vdW-DF3-opt1 run on alpha-N (No. 205), external pressure of 1 GPa finished: computed lowest direct bandgap = 6.898 eV [measured: N2 (Pa-3): optical gap 8.5 eV (film, 6 K, VUV absorption)]
PBEsol+SOC run on CuB2O4 (No. 15) (remark: not the ground state) finished: magnetic moment = 0.14 Bohr magnetons per atom
r²SCAN-L run on wurtzite GaN (No. 186), +4.5% shear deformation between [1-100] and [11-20] finished: energy difference ΔE with respect to the unstrained lattice = 6.904 meV atom⁻¹, shear stress = 4.899 GPa
r²SCAN+D3(BJ) run on Ba2Bi3 (No. 71) finished: DOS near EF (about ±0.2 eV) = 0.419 states/eV per atom
r²SCAN run on BeMg2ZnS4 (No. 111) finished: average high-frequency dielectric constant = 4.455, polarization-averaged long-wavelength refractive index = 2.111, birefringence (ne − no) = -0.032
SevenNet-l3i5 (machine-learned potential) run on K4Pd2S5O (No. 8) finished: E_form = -0.55 eV/atom
r²SCAN run on Be8Se7O (No. 156) finished: κl,avg (300 K) = 17.01 W m⁻¹ K⁻¹, lattice thermal conductivity perpendicular to the c axis at 300 K = 16.14 W m⁻¹ K⁻¹, κL,c(300 K) = 18.76 W m⁻¹ K⁻¹, orientation-averaged phonon thermal conductivity at 300 K for isotopically pure material = 18.45 W m⁻¹ K⁻¹
HSE06 run on Nb2Pd3 (No. 71), -3% uniaxial strain parallel to [010] finished: computed energy gap = 0.00 eV